1. WMoSe4 [P-6m2], at 4 GPa: GFN1-xTB (tight binding) calculated energy band gap 0.83 eV [experiment: Mo0.5W0.5Se2 (monolayer, P63/mmc): optical gap = 1.65 eV (monolayer, 12 K, photoluminescence)]
2. cadmium mercury telluride Cd₄HgTe₅ [Imm2]: HSE06@PBE calculated energy band gap 1.01 eV [experiment: Cd4HgTe5 (alloy, F-43m): band gap = 1.05 eV (300 K, optical transmission)]
3. indium gallium aluminum oxide InGa₂AlO₆ [R3], R3 site ordering, fraction of unlike pairs = 23%: GGA-PBE calculated energy band gap 2.62 eV
4. cesium potassium niobium oxide CsKNb₂O₆ [P4/mmm]: GGA-PBEsol calculated energy band gap 1.38 eV
5. titanium oxide TiO₂ [P4₂/nmc], at p = 7.5 GPa: GFN1-xTB (tight binding) calculated energy band gap 1.97 eV [experiment: TiO2 (anatase, I41/amd) at ambient pressure: band gap = 3.2 eV]
6. NbWS3Se [P3m1], +2% uniaxial strain along [11-20], other dimensions held: GGA-PBE calculated energy band gap 0.00 eV
7. gallium aluminum nitride Ga₂AlN₃ [P3m1], biaxial ε_∥ = -0.8%, (101̄0) plane: HSE06@PBE calculated energy band gap 3.76 eV [experiment: Ga2AlN3 (alloy, P63mc): band gap = 4.09 eV (film, photoluminescence peak)]
8. K2Hg3Si2S8 [C2]: PBE0@PBE calculated energy band gap 3.24 eV
9. barium bismuth niobium oxide Ba₂BiNbO₆ [I4/m]: HSE06@PBE calculated energy band gap 3.56 eV [experiment: Ba2BiNbO6 (double perovskite, R-3): band gap = 2.8 eV (film, 300 K, UV-vis-NIR absorption)]
10. aluminum nitride AlN, +0.8% uniaxial strain parallel to [112̄0]: HSE06@PBE calculated energy band gap 5.48 eV [experiment: unstrained AlN (wurtzite, P63mc): band gap = 6.2 eV (300 K, direct)]
11. lead hafnium titanium oxide Pb₂HfTiO₆ [P4mm]: r²SCAN calculated energy band gap 2.08 eV
12. TiGeC2 [P63mc], at 6 GPa: HSE calculated energy band gap 1.91 eV
13. molybdenum indium selenide Mo₃InSe₃ [P6₃/m], +1.5% uniaxial strain parallel to [112̄0]: LDA calculated energy band gap 0.00 eV [experiment: unstrained Mo3InSe3 (P63/m): band gap = 0 eV (a metal, no gap)]
14. BeLa₂Sb₂Te [P6̄m2]: HSE06@PBE calculated energy band gap 1.28 eV
15. Zn₂SSe [P3m1]: HSE03 calculated energy band gap 2.31 eV
16. TiFe6Ge6 [P6/mmm]: optB88-vdW calculated energy band gap 0.00 eV